Calculated properties

| crystal | space group | functional | remark | E_form [eV/atom] | measured |
|---|---|---|---|---|---|
| Y6GeTe3Se2 | C2/m | r²SCAN | - | -1.72 | - |
| wurtzite indium antimonide | - | HSE06 | doubtful: it includes the strain energy of another functional's geometry | -0.22 | InSb (F-43m): formation enthalpy -30.5 kJ/mol |
| monoclinic Mg2Sb2O7 | C2/m | optB88-vdW | - | -1.96 | - |
| trigonal In2HfCl6 | P-3m1 | r2SCAN+rVV10 | - | -1.70 | - |